DFT results

Task: estimate the RS-DDH result for Sr substituting for Bi (6-fold site) in BiNbO4 (space group P-1) (1 in 4).
Answer: calculated max. energy gap near EF 2.311 eV, calculated energy of the lowest unoccupied state relative to the highest occupied state 1.123 eV, net spin magnetization integrated over the cell 1 μB and highest spin magnetic moment among all atomic sites 0.193 μB
When undoped BiNbO4 (P-1) is measured, the band gap is 3.36 eV (powder, diffuse reflectance).

Task: estimate the HSE06 result for Cd2Hg2SSe3 (space group Amm2).
Answer: calculated band-gap energy 0.71 eV

Q: What does PBEsol give for Ti-site Mo (Mo_Ti) (site 2 of 3) in monoclinic HfTi3N4 (space group C2/m) (1 of 18 replaced)?
A: The DOS within ~0.4 eV of EF is 0.391 states/eV per atom.

Task: estimate the PBEsol result for the (11-20) rhombohedral CuHfNS surface (space group R-3m) (7.2-Å-thick slab).
Answer: calculated band-gap energy 0.90 eV

Task: estimate the r2SCAN result for a (10-11) surface slab of Sr4In2Ga (around 14 Å in thickness, indices relative to the ordered structure's axes, outermost Sr exchanged for La).
Answer: calculated band-gap energy 0.00 eV

Task: estimate the r²SCAN+D3(BJ)-ATM result for the (001) monoclinic Sr2Pd2In3 surface (space group C2/m) (13.9-Å-thick slab).
Answer: surface energy σ 1.03 J m-2

Task: estimate the HSE06 result for monoclinic Ir2Sb2TeS (space group P2_1).
Answer: enthalpy of formation -0.59 eV atom⁻¹

Task: estimate the PBEsol result for Ba2YInAg2S2Se4 (space group C2/m) (remark: doubtful).
Answer: static dielectric constant 22.5

Q: What does PBEsol give for N-site F (F_N) (site 4 of 4) in trigonal Mo7CrN8 (space group P3m1) (12.5% F doping)?
A: The DOS within ~0.4 eV of EF is 0.459 states/eV per atom.

Task: estimate the HSE06 result for Pt2NiAl4 (space group R-3m).
Answer: calculated band-gap energy 0.00 eV

Q: What does PET-OMat-S (machine-learned potential) give for Ca substituting for Cu in L10 AuCu (space group P4/mmm) (1 in 16)?
A: The substitution energy E_sub is -0.70 eV.

Task: estimate the HSE06 result for monoclinic CaMg5Sn6 (space group C2/m).
Answer: calculated band-gap energy 0.00 eV

Q: What does LDA give for the (100) surface of SrCaAg (space group I4mm) (7.6 Å film)?
A: The calculated band-gap energy is 0.00 eV.

Task: estimate the AM05 result for a neutral Ge vacancy (V_Ge) (site 5 of 6) in rhombohedral SnGe6 (space group R-3m) (42-atom supercell).
Answer: DOS within ~0.4 eV of EF 0.185 states/eV per atom

Q: What does optB88-vdW give for Co3NiP4 (space group Pm)?
A: The DOS within ~0.4 eV of EF is 0.553 states/eV per atom.

Q: What does HSE06 give for the (100) tetragonal AgCuTl2Cl6 surface (space group I4/mmm) (6.9-Å-thick slab)?
A: The calculated lowest direct bandgap is 1.056 eV.